DFT results

BP [F-43m], on the lattice of BAs
functional: HSE06@PBE
theoretical smallest direct gap: 4.080 eV
experiment: BP (F-43m): smallest direct gap = 4.25 eV (film, photo- and electroreflectance)

ZnGeN₂ [P2₁/c, monoclinic]
functional: DFT-PBE
theoretical smallest direct gap: 1.721 eV
experiment: ZnGeN2 (Pna21): band gap = 3.2 eV

ordered In₀.₅Al₀.₅P [P4̄m2, tetragonal], +0.5% uniaxial strain along [001]
functional: GW (G0W0 from PBE)
theoretical smallest direct gap: 2.481 eV
experiment: In0.5Al0.5P (alloy, F-43m): smallest direct gap = 2.61 eV (film, 6e+17 carriers per cm³, p-type cladding layer in laser structure, photoreflectance)

In₂GaP₃ [Cm, monoclinic], -1.5% biaxial strain in the (001) plane
functional: PBE0@PBE
theoretical smallest direct gap: 2.375 eV

orthorhombic ZnSiN₂, +1.5% uniaxial strain along [100]
functional: HSE06@PBE
theoretical smallest direct gap: 5.181 eV

spinel Sn₃N₄
functional: rev-vdW-DF2
remark: doubtful: the result may owe much to the strain of another method's geometry
theoretical smallest direct gap: 0.838 eV
experiment: band gap = 1.6 eV (powder, soft X-ray absorption and emission spectroscopy)

wurtzite InSb
functional: PBE0
theoretical smallest direct gap: 0.618 eV
experiment: InSb (ZnS type, F-43m): band gap = 0.17 eV (298 K)

ordered Hf₀.₂₅Zr₀.₅Ti₀.₂₅O₂ [P4̄m2, tetragonal]
functional: PBE0
theoretical smallest direct gap: 4.551 eV

Cd₂HgS₂Se [P3m1, trigonal], +1.6% biaxial strain in the (0001) plane
functional: DFT-PBE
remark: doubtful: the gap is so narrow that the bands may be crossed or inverted
theoretical smallest direct gap: 0.043 eV

InS [I4/mcm, tetragonal], +2.25% uniaxial strain along [110]
functional: DFT-HSE06
theoretical smallest direct gap: 0.738 eV
experiment: unstrained InS (β, orthorhombic): smallest direct gap = 2.58 eV

MgS [P6₃mc, hexagonal]
functional: DFT-r2SCAN
theoretical smallest direct gap: 4.157 eV

Mg2SSe [R-3m]
functional: DFT-PBEsol
theoretical smallest direct gap: 2.643 eV

ferroelectric orthorhombic ZrO₂, +1% biaxial strain in the (001) plane
functional: HSE06@PBE
theoretical smallest direct gap: 6.051 eV
experiment: unstrained ZrO2 (monoclinic, P21/c): smallest direct gap = 5.3 eV (electron energy loss spectroscopy)

Na2PbO2 [C2/c], on the lattice of Ag2PbO2
functional: HSE03
theoretical smallest direct gap: 2.509 eV

ordered W₀.₅Mo₀.₅O₃ [Pmn2₁, orthorhombic], +2% biaxial strain in the (010) plane
functional: DFT (LDA)
theoretical smallest direct gap: 2.393 eV

ordered Cd₀.₅Zn₀.₅Te [P4̄m2, tetragonal]
functional: GW (G0W0 from PBE)
theoretical smallest direct gap: 1.393 eV